First-principles data

A sheet of tungsten molybdenum telluride WMoTe4 (biaxial strain ε_∥ = +2.4%) was studied in Stillinger-Weber (force field) (remark: without LO-TO splitting), where its highest zone-center phonon equals 316 cm⁻¹.

When ZnSe (F-43m) is measured, the highest zone-centre phonon is 205 cm⁻¹ (zinc blende, powder, 300 K, Raman scattering). Within DFT-PBEsol, zincblende zinc selenide (F-43m) (remark: without LO-TO splitting) is found to have a highest zone-center phonon of 210 cm⁻¹.

rhombohedral AlInLaScO6 (R3) was studied in SevenNet-l3i5 (machine-learned potential) (remark: without LO-TO splitting), where its highest zone-center phonon equals 659 cm⁻¹.

hexagonal Pd-Zn-Pb compound Pd4ZnPb (P-6m2) was studied in PET-OMat-S (machine-learned potential) (remark: without LO-TO splitting), where its highest zone-center phonon equals 196 cm⁻¹.

Experimentally, unstrained InS (Pnnm) has a highest zone-centre phonon of 317.6 cm⁻¹ (single crystal, 300 K, Raman scattering). monoclinic indium monosulfide (C2/m) (at the lattice parameters of InSe) was studied in PET-OMat-S+D3(BJ) (machine-learned potential) (remark: without LO-TO splitting), where its highest zone-center phonon equals 264 cm⁻¹.

In experiments on unstrained BaTiO3 (P4mm), the highest zone-centre phonon is 515 cm⁻¹ (single crystal, Raman). Within SevenNet-0 (machine-learned potential), tetragonal perovskite barium titanate ((100) plane strained biaxially by -3%) (remark: without LO-TO splitting) is found to have a highest zone-center phonon of 557 cm⁻¹.

orthorhombic Al-Cu compound AlCu (Pmmn) ((010) plane strained biaxially by +3.6%) was studied in DFT-r2SCAN (remark: without LO-TO splitting), where its highest zone-center phonon equals 342 cm⁻¹.

Within GFN1-xTB (tight binding), fluorite-type CoSi2 (Fm-3m) (-1.5% uniaxial strain along [110]) (remark: without LO-TO splitting) is found to have a highest zone-center phonon of 342 cm⁻¹.